DFT results

According to r2SCAN meta-GGA, B2 MnPd (uniaxially strained by +2% along [001]) has a mean atomic volume of 14.9 Å³ per atom. Experimentally, unstrained MnPd (Pm-3m) has a volume of 15.63 Å³/atom (diffraction). According to GGA-PBEsol, BaMoP2O8 in C2/m (+2% uniaxial strain along [001], other dimensions held) has a largest local spin magnetic moment μ_spin of 1.669 μ_B, an E_strain of 1.476 meV atom⁻¹ and a uniaxial normal stress (compression negative) of 2.103 GPa. In experiments on unstrained BaMoP2O8 (monoclinic yavapaiite-type, C2/m), the ordered moment is 1.42 μB (for Mo, 1.5 K, neutron powder diffraction). At the PBE+U level, CsK7Fe2O6 in C2/m, monoclinic shows a largest local spin magnetic moment μ_spin of 3.690 μ_B. At the GGA-PBEsol level, rutile SnO2 in P42/mnm shows a calculated band gap Eg of 0.92 eV. In experiments on SnO2 (P42/mnm), the band gap is 3.54 eV (rutile, 298 K, direct). At the GGA-PBEsol level, cubic perovskite SrTiO3 (under an applied pressure of 20 GPa) shows a lowest q = 0 optical phonon frequency ν_opt (minus sign if imaginary) of 149.3 cm^-1, a mean clamped-ion dielectric constant of 6.237, a direction-averaged n(0) of 2.498 and a birefringence Δn (ne − no) of 0.000. When SrTiO3 (cubic, Pm-3m) at ambient pressure is measured, the refractive index is 2.4082 (at 589 nm). When SrTiO3 (perovskite, Pm-3m) at ambient pressure is measured, the electronic permittivity is 5.2. When SrTiO3 (phase not stated) at ambient pressure is measured, the size of the birefringence is 0.0024 (single crystal, fully 18O-substituted, approximate low-temperature maximum, under 1.40 kV/cm along [110], rotating analyzer). According to GGA-PBEsol, CoCu2Sn in P4/mmm, tetragonal has a net magnetization of 0.04 μB/atom. At the HSE06@PBE level, In2Ga3AlN6 in Pm, monoclinic (+1.5% biaxial strain parallel to (001)) shows a calculated minimum direct energy gap of 1.552 eV. At the PET-MAD-S 1.6 (machine-learned potential) level, LaZn in Pm-3m, cubic shows a mean atomic volume of 26.2 Å³ per atom. In the lab, it shows a volume of 26.37 Å³/atom (diffraction). According to GGA-PBEsol, ZnSiBi2 in P4/mmm has a D(E) averaged from about 0.2 eV below to about 0.2 eV above EF of 0.491 states/eV per atom. At the SevenNet-0+D3(BJ) (machine-learned potential) level, CdI2-type MgI2 shows a bulk modulus B of 16 GPa. According to r2SCAN meta-GGA, NiAs-type BeSe has a mass density of 4.925 g/cm^3, an average nearest-neighbor distance of 2.458 Å, a unit-cell edge length a of 3.514 Å, a cell length c of 5.548 Å and a minimum nearest-neighbour distance for Be of 2.458 Å. Measurements on BeSe (sphalerite, F-43m) find a density of 4.315 g/cm³. At the SCAN level, ScTaO4 in Cmc21, orthorhombic (remark: doubtful) shows a reciprocal of the direction-averaged inverse hole effective mass of 1.956 mₑ. At the HSE06@PBE level, As2SiO5 in Cmc21, orthorhombic shows a calculated minimum direct energy gap of 4.308 eV. According to PET-OMat-S (machine-learned potential), FeNi2 in Cmmm, orthorhombic (+0.75% biaxial strain parallel to (100)) has a mean atomic volume of 11.2 Å³ per atom. At the GGA-PBE level, CSi3 in R3m, rhombohedral shows a lowest q = 0 optical phonon frequency ν_opt (minus sign if imaginary) of 149.3 cm^-1. At the GGA-PBE level, SrCeCuO4 in I4mm, tetragonal (under an applied pressure of 5 GPa) shows a mean atomic volume of 12.8 Å³ per atom.